First-principles data

With optB88-vdW, we obtain for monoclinic Sn4Pt2Rh in C2/m a density of states within about 0.4 eV of the Fermi level of 0.366 states/eV per atom.

Calculations on an ultrathin sheet of monoclinic AlB7N4P4 in Cm (1-layer-thick film) with r²SCAN+D4 (remark: doubtful: the k-mesh, or the interpolation on it, may be too coarse) yield a work function of 5.22 eV.

With r2SCAN, we obtain for AlB2-type YbB2 (remark: doubtful) a density of states within about 0.4 eV of the Fermi level of 3.059 states/eV per atom.

Calculations on the orthorhombic In3Ir(001) surface in Cmcm (slab thickness = 8.7 Å) with r2SCAN yield a computed band gap of 0.00 eV. As measured, bulk In3Ir (P42/mnm) has a band gap of 0 eV (metallic, no gap).

With r2SCAN, we obtain for V_Cu^{×} (site 3 of 4) in triclinic InCu3Ag in P-1 (30-atom simulation cell) a density of states within about 0.4 eV of the Fermi level of 0.296 states/eV per atom.

Calculations on the cubic InCuAgSc(110) surface in F-43m (slab thickness = 6.9 Å) with PET-MAD-S 1.6 (machine-learned potential) yield a surface energy of 1.22 J/m2.

Calculations on B_N (site 3 of 6) in trigonal CrTiZr4N6 in P3m1 (1 of 24 replaced) with HSE06 yield a net spin moment of the cell of 9.777 μB and a largest spin moment on one atom of 2.344 μB.

Calculations on trigonal NiRh2Ru7 in P3m1 with PBEsol yield a density of states within about 0.4 eV of the Fermi level of 1.029 states/eV per atom.

Calculations on Mg_Co in inverse Heusler CoFe2Ge (1 of 8 replaced) with r2SCAN yield a density of states within about 0.4 eV of the Fermi level of 0.560 states/eV per atom, a spin polarisation near the Fermi level of -32.24 %, a net spin moment of the cell of 47.02 μB and a largest spin moment on one atom of 2.913 μB.

Calculations on the ReB2-type RuB2(10-10) surface (slab thickness = 7.5 Å) with r²SCAN+rVV10 (remark: doubtful) yield a density of states within about 0.2 eV of the Fermi level of 0.279 states/eV per atom.

With rSCAN, we obtain for orthorhombic CSn3 in Pmmn (remark: doubtful: it includes the strain energy of another functional's geometry) a formation energy of 0.62 eV/atom.

Calculations on the hexagonal CuAu3(10-10) surface in P6_3/mmc (slab thickness = 9.7 Å) with r²SCAN+SOC (remark: doubtful) yield a work function of 5.16 eV.

With r2SCAN, we obtain for In2B2As3Sb in Cm a shortest distance between two atoms of 2.091 Å.

Calculations on monoclinic AuCsTeSe2 in C2/c with r2SCAN (remark: doubtful) yield a hole mass (harmonic mean over directions) of 0.667 m_e.

With DD-RSH-CAM, we obtain for Si substituting for O in tetragonal BaO2 in I4/mmm (1 in 16) (remark: doubtful) a computed widest gap near the Fermi level of 2.866 eV.

With OFR2, we obtain for cubic Ga2Sc6N in Fm-3m a density of states within about 0.4 eV of the Fermi level of 0.880 states/eV per atom.

Calculations on an ultrathin sheet of orthorhombic SnZrS3Se in Pmn2_1 (2-layer) with r²SCAN+D3(BJ) yield a computed band gap of 0.46 eV.

Calculations on Co_Pt (next to 4 Pt and 8 W) in orthorhombic PtW in Amm2 (1 of 18 replaced) with r2SCAN yield a substitution energy of 1.09 eV.

Calculations on rhombohedral AlZnCuBa in R3m with r2SCAN yield a density of states within about 0.4 eV of the Fermi level of 0.521 states/eV per atom.

Calculations on Mn_Cu in tetragonal Al5CuHf in P4/mmm (1 of 4 replaced) with HSEsol yield a density of states within about 0.4 eV of the Fermi level of 0.273 states/eV per atom.

Calculations on a sheet of LaAt3 in Cmcm (1 layer) with r²SCAN+D3(BJ) (remark: doubtful) yield an electron effective mass of 1.59 m_e.

Calculations on monoclinic ordered YTa0.5Nb0.5O4 in P2 with PBEsol yield a computed band gap of 3.55 eV.

With PBEsol, we obtain for the orthorhombic PbCaO3(001) surface in Pnma (slab thickness = 5.7 Å) an ionization potential of 5.33 eV.

With r2SCAN, we obtain for Ni_Pt in monoclinic PtRu in C2/m (1 of 18 replaced) a substitution energy of 0.13 eV.